Simulation summary

PbSn$_4$Se$_5$ (space group #139) was studied in optB88-vdW, where its mean atomic volume equals 29.2 A^3/atom.

vacancy-ordered double perovskite Cs$_2$SnI$_6$ was studied in PET-MAD-S 1.6+D3(BJ) (machine-learned potential), where its mean atomic volume equals 43.0 A^3/atom. When Cs2SnI6 (Fm-3m) is measured, the volume is 43.67 Å³/atom (293 K, diffraction).

Within PET-MAD-S 1.6 (machine-learned potential), Ti$_2$Al$_3$C$_4$ (space group #194) (+1% biaxial strain in the (11-20) plane) is found to have a mean atomic volume of 10.9 A^3/atom.

hexagonal Mo3ReS8 (space group P-6m2, No. 187) (ε_biax = -2.4% in the (0001) plane) was studied in PBE+D3(BJ), where its mean atomic volume equals 16.5 A^3/atom.

TlHg3O2 (space group Pmma) was studied in PBE+D3, where its mean atomic volume equals 24.2 A^3/atom.

ScBSb2 (space group Amm2) was studied in GGA-PBEsol, where its mean atomic volume equals 20.6 A^3/atom.

ordered PbSe$_{0.5}$Te$_{0.5}$ (space group #99) (-1% uniaxial strain along [001]) was studied in GFN1-xTB (tight binding), where its mean atomic volume equals 28.7 A^3/atom.

Within revPBE, RuCoAl$_2$ (space group #139) is found to have a mean atomic volume of 12.8 A^3/atom.

Within LDA, KCuTiN2 (space group P-4m2) (+1% biaxial strain in the (001) plane) is found to have a mean atomic volume of 15.1 A^3/atom.

Ni (space group Fm-3m) was studied in GGA-PBEsol, where its mean atomic volume equals 10.4 A^3/atom. When it is measured, the volume is 10.94 Å³/atom (293 K, diffraction).

Ti$_2$CN (space group #166) (-1.2% uniaxial strain along [1-100]) was studied in GGA-PBE, where its mean atomic volume equals 9.8 A^3/atom.

Within AM05, Heusler Ni$_2$MnSb (space group #225) is found to have a mean atomic volume of 13.2 A^3/atom. Experiment gives it a volume of 13.50 Å³/atom (diffraction).